A sheet of BaSnSe2Te was studied in rev-vdW-DF2, where its density of states within about 0.2 eV of the Fermi level equals 1.226 states/eV per atom.

Within GGA-PBEsol, TaVWN3 (Amm2) is found to have a volume of 9.7 Å³ per atom.

intermetallic Ni2PtPd (#47) was studied in GGA-PBEsol, where its density of states within about 0.2 eV of the Fermi level equals 1.559 states/eV per atom, its spin polarisation near the Fermi level equals -65.07 % and its largest spin moment on one atom equals 0.790 μB.

InGaAl2Sb4 (Pmm2) (at 4 GPa) was studied in GGA-PBEsol, where its mean electron effective mass equals 0.13 electron masses.

delta-WN (P-6m2) (+1.6% uniaxial strain along [1-100], other dimensions held) was studied in DFT-LDA, where its density of states within about 0.2 eV of the Fermi level equals 0.488 states/eV per atom, its mean Fermi velocity equals 7.300 10⁵ m/s, its energy relative to the unstrained cell equals 5.574 meV/atom and its uniaxial stress, positive in tension equals 10.97 GPa.

Within GGA-PBE, LuBiAl2O6 (R3) (+1.2% biaxial strain in the (0001) plane) is found to have a strain normal to the (0001) plane of -0.673 %.

Within optB88-vdW, HgS3SeZn3 (#156) is found to have a mean electron effective mass of 0.09 electron masses.

In experiments on unstrained HfO2 (P21/c), the volume is 11.53 Å³/atom (diffraction). HfO2 (hafnium oxide) (#29) ((001)-plane biaxial strain: +1%) was studied in GGA-PBE, where its volume equals 11.4 Å³ per atom.

Within DFT-LDA, In2CN (P4/mmm) (on the lattice of Zr2CN) is found to have a density of states within about 0.2 eV of the Fermi level of 0.396 states/eV per atom and a mean Fermi velocity of 5.741 10⁵ m/s.

Hf2O8PbSi (#119) was studied in revPBE (remark: doubtful), where its hole mass (harmonic mean over directions) equals 3.889 m_e.

Within r2SCAN meta-GGA, Ge2PbSi (#156) ((0001)-plane biaxial strain: -1.6%) is found to have a density of states within about 0.4 eV of the Fermi level of 0.173 states/eV per atom.

Within GGA-PBE, a sheet of GeBiSbTe4 is found to have an electron affinity of 4.21 eV.

Within GGA-PBEsol, L12 Pt3Zn (Pm-3m) is found to have a density of states within about 0.2 eV of the Fermi level of 0.913 states/eV per atom and a mean Fermi velocity of 4.014 10⁵ m/s.

Within HSE06 hybrid DFT, BiAsSe2Te (R3m) is found to have a calculated smallest direct gap of 0.760 eV.

Within PET-OMAD-S (machine-learned potential), CdBe4S5 (R3m) is found to have a formation energy of -0.93 eV per atom.

Within DFT-LDA, an ultrathin sheet of SnPtS4 (tin platinum sulfide) (uniaxial Δa/a0 = +3% at fixed transverse dimensions, with a the shortest lattice vector) is found to have a mean electron effective mass of 0.51 electron masses.